| Compound | Symmetry | Case | lab value | Method | Result |
|---|---|---|---|---|---|
| TaSe2 | P63/mmc | at 2 GPa | - | LDA | DOS within ~0.2 eV of E$_{F}$ 0.819 states/eV per atom |
| InLiO | P4/mmm, no. 123 | - | - | r2SCAN | DOS within ~0.2 eV of E$_{F}$ 0.127 states/eV per atom |
| MoNiSi | F$\bar{4}$3m, no. 216 | - | - | LDA | DOS within ~0.2 eV of E$_{F}$ 1.479 states/eV per atom; average Fermi velocity 2.010 10⁵ m/s; spin polarization P close to the Fermi level 7.13 %; largest atomic spin magnetic moment 0.629 Bohr magnetons |
| PdCo | P$\bar{6}$m2, no. 187 | - | Co0.5Pd0.5 (alloy, Fm-3m): ordered moment 1.97 μB (for Co, magnetic diffuse neutron scattering) | WC | DOS within ~0.2 eV of E$_{F}$ 1.058 states/eV per atom; average Fermi velocity 3.280 10⁵ m/s; spin polarization P close to the Fermi level -73.55 %; largest atomic spin magnetic moment 2.037 Bohr magnetons |